Task: estimate the PBE result for orthorhombic CaPbSn$_{2}$O$_{6}$ (Amm2, No. 38).
Answer: ρ 6.922 g/cm³, avg. NN distance r$_{NN}$ 2.106 Å, a 8.176 Å, lattice parameter b 5.788 Å, c 5.888 Å and Ca-site bond length averaged over the 12 nearest neighbours 2.889 Å

Task: estimate the PBEsol result for rhombohedral YAuOSe (R3m, No. 160).
Answer: ρ 8.557 g/cm³, avg. NN distance r$_{NN}$ 2.384 Å, a 3.994 Å, c 16.05 Å and Au-site bond length averaged over the 6 nearest neighbours 2.805 Å

Task: estimate the PBE result for cubic Ta$_{7}$W (Im$\bar{3}$m, No. 229) ((001) in-plane biaxial strain of +3%).
Answer: ρ 16.45 g/cm³, avg. NN distance r$_{NN}$ 2.878 Å, minimum distance from Ta to its nearest neighbors 2.878 Å, longest Ta–X distance (X = first-shell neighbor) 2.878 Å and perpendicular strain ε$_{⊥}$ along the (001) normal -3.637 %

Q: What does r²SCAN give for Cs2AgInCl6 double perovskite (Fm-3m)?
A: The ρ is 4.009 g/cm³, the avg. NN distance r$_{NN}$ is 2.792 Å, the a is 10.51 Å and the Cl-site bond length averaged over the 2 nearest neighbours is 2.628 Å.
As measured, it has a = 10.481 Å (cubic double perovskite (elpasolite), powder XRD).

Q: What does rev-vdW-DF2 give for GeTaCSn (P3m1)?
A: The ρ is 8.180 g/cm³, the avg. NN distance r$_{NN}$ is 2.310 Å, the a is 3.280 Å, the c is 8.371 Å and the Ta-site bond length averaged over the 3 nearest neighbours is 2.046 Å.

Q: What does r²SCAN give for cubic La$_{4}$Rh$_{3}$ (I$\bar{4}$3d, No. 220) ((110) in-plane biaxial strain of +1.5%)?
A: The ρ is 7.812 g/cm³, the avg. NN distance r$_{NN}$ is 2.829 Å, the minimum distance from La to its nearest neighbors is 2.820 Å, the longest La–X distance (X = first-shell neighbor) is 2.876 Å and the perpendicular strain ε$_{⊥}$ along the (110) normal is -1.695 %.

Q: What does PBE give for RbAuC2N2 (R-3)?
A: The ρ is 3.394 g/cm³, the avg. NN distance r$_{NN}$ is 1.622 Å, the a is 8.015 Å, the c is 26.47 Å and the Rb-site bond length averaged over the 6 nearest neighbours is 3.077 Å.

Q: What does PBEsol give for orthorhombic V$_{2}$PbGe (Pmmm, No. 47)?
A: The ρ is 9.566 g/cm³, the avg. NN distance r$_{NN}$ is 2.663 Å, the a is 3.442 Å, the lattice parameter b is 4.064 Å, the c is 4.737 Å and the Pb-site bond length averaged over the 12 nearest neighbours is 2.904 Å.